First-principles data

With PBE+U, we obtain for BaGdCuSe₃ (Cmcm) a lattice constant a of 4.211 Å, a lattice constant b of 14.10 Å and a lattice constant c of 10.80 Å. Experiment gives it a = 4.184 Å (153 K, on the paper's own axes).
Calculations on Mg₃Al₂O₆ (R3m) (+1.6% (0001) biaxial strain, out-of-plane dimension fixed) with rigid-ion Morse (force field) yield an energy relative to the unstrained cell of 6.373 meV/atom and a mean in-plane stress, positive in tension of 5.872 GPa.
Calculations on ThRu₂Ge₂ (I4/mmm) (-0.8% strain applied along the [110] axis) with r²SCAN yield a mean transverse strain of 0.208 %.
Calculations on ordered W₀.₂₅Mo₀.₇₅SeTe (P6̄m2) (under biaxial strain of -1% in the (0001) plane) with rev-vdW-DF2 yield a volume of 22.5 Å³ per atom.
With MACE-MPA-0 (machine-learned potential), we obtain for rutile-type silica (-2.4% strain applied along the [110] axis) an energy relative to the unstrained cell of 8.071 meV/atom and a uniaxial stress, positive in tension of -13.61 GPa.
Calculations on SbPbBiO6 (P312) with MACE-MPA-0 (machine-learned potential) yield a shear modulus (Hill average) of 36.86 GPa, a Young's modulus (Hill average) of 95.83 GPa, an elastic constant C11 of 183.7 GPa, an elastic constant C12 of 96.93 GPa, an elastic constant C13 of 45.91 GPa and an elastic constant C33 of 75.73 GPa.
Calculations on FeMoPBi (P3m1) (+2.25% shear, axes [0001] and [11̄00]) with GGA-PBEsol yield a mean distance to the nearest neighbour of 2.400 Å, a shortest distance from Mo to its first shell of neighbours of 2.425 Å and a longest distance from Mo to its first shell of neighbours of 2.946 Å.
Calculations on yttrium niobate (P2₁) with TPSS yield a hole mass (harmonic mean over directions) of 1.908 m_e.